Calculations on the (110) surface of Sc5Pd4Zn [P4/mmm] (9.2 Å film) with DFT (r2SCAN) yield a surface energy of 1.31 J/m². With DFT (r2SCAN), we obtain for a N dopant on a P site (NP) (site 3 of 4) in Ga2Al5P4As3 [R3m, rhombohedral] (1-in-16 replacement) a substitution energy of 0.41 eV. With GAM, we obtain for NaAg3ZrS4 [P-43m, cubic] a mean electronic relative permittivity of 4.356, a long-wavelength refractive index (mean over directions) of 2.087 and a birefringence (extraordinary less ordinary index) of 0.000. Calculations on AgF [P63/mmc] with r2SCAN+SOC yield a volume of 14.2 Å³ per atom. As measured, AgF (Fm-3m) has a volume of 14.89 Å³/atom (diffraction). Calculations on a Re dopant on an Al site (ReAl) in CuAl2O4 spinel (1-in-8 replacement) with DFT (r2SCAN) (remark: doubtful) yield a substitution energy of 4.31 eV. With DFT (PBEsol), we obtain for a neutral Cs monovacancy (VCs) in CsKMg2Sb2 [P4mm, tetragonal] (24 atoms per supercell, pure elements as reference) a defect formation energy of 1.96 eV. With DFT (LDA), we obtain for Mg2CdN2(110) surface [I4/mmm, tetragonal] (d_slab = 6.6 Å) an electron affinity of 3.89 eV. With r2SCAN+SOC, we obtain for Zr3TiN4(100) surface [I4/mmm, tetragonal] (d_slab = 11.2 Å) a density of states within about 0.2 eV of the Fermi level of 0.382 states/eV per atom. Calculations on KCoCl3 [P63/mmc, hexagonal] with DFT (PBEsol) yield an energy of formation of -1.18 eV per atom. With hybrid DFT (HSE06), we obtain for neutral interstitial O (O_{i}) in Mg3Pd [P63cm, hexagonal] (24-atom supercell) a density of states within about 0.4 eV of the Fermi level of 0.330 states/eV per atom. Calculations on PbAl2SnO6 [Amm2] with DFT (PBEsol) yield an energy of formation of -2.15 eV per atom. With r2SCAN+SOC, we obtain for V5Ru2 [C2/m, monoclinic] (remark: doubtful: it includes the strain energy of another functional's geometry) an energy of formation of -0.36 eV per atom. With DFT (r2SCAN), we obtain for the (001) surface of Ta10Nb [C2/m] (14.2 Å film) a computed band gap of 0.00 eV. Calculations on an As dopant on a Sn site (AsSn) in Mg6GaSn [P4/mmm, tetragonal] (1-in-8 replacement) with PET-OMat-S (machine-learned potential) yield a substitution energy of -0.37 eV. With HSE12, we obtain for InAlSe2(100) surface [I4/mcm, tetragonal] (d_slab = 4.1 Å) a computed band gap of 0.60 eV. With DFT (PBEsol), we obtain for a Sr dopant on a Rb site (SrRb) in Rb2NaCrF6 [Fm-3m, cubic] (1-in-6 replacement) a computed widest gap near the Fermi level of 1.557 eV and a computed gap between filled and empty levels of 0.000 eV. Calculations on a neutral Ru monovacancy (VRu) (next to 3 Pd, 2 Pt, 3 Ru and 5 Si) in Ru3PtPd2Si3 [Pm, monoclinic] (36 atoms per supercell, pure elements as reference) with DFT (PBEsol) yield a defect formation energy of 0.66 eV. Calculations on CuGa2Te4 [I-42m, tetragonal] with N12 yield a density of states within about 0.4 eV of the Fermi level of 0.438 states/eV per atom. Calculations on a Ge dopant on a Ga site (GeGa) (site 2 of 5) in ZnIn4Ga5 [P1, triclinic] (1-in-15 replacement) with DFT (r2SCAN) yield a density of states within about 0.4 eV of the Fermi level of 0.375 states/eV per atom. With vdW-DF2, we obtain for Sr3Mg2Au3Sn(110) surface [Amm2, orthorhombic] (d_slab = 8.2 Å) (remark: doubtful: it includes the strain energy of another functional's geometry) a surface energy of 0.85 J/m². Calculations on a Sn dopant on a Mg site (SnMg) (13-fold site) in Mg2Ga [P-62c, hexagonal] (Sn doping level: 4.17%) with HSE12s yield a density of states within about 0.4 eV of the Fermi level of 0.290 states/eV per atom. Calculations on a neutral Nb monovacancy (VNb) (14-fold site) in Ti4Nb3Pt2 [P-3m1, trigonal] (36 atoms per supercell, pure elements as reference) with DFT (PBEsol) yield a defect formation energy of 2.23 eV. Calculations on Rb3IrO4 [I4/mmm, tetragonal] with DFT (r2SCAN) yield a largest spin moment on one atom of 0.784 μB. With DFT (LDA), we obtain for SrCaAg(110) surface [C2/m, monoclinic] (d_slab = 12.1 Å) a computed band gap of 0.00 eV.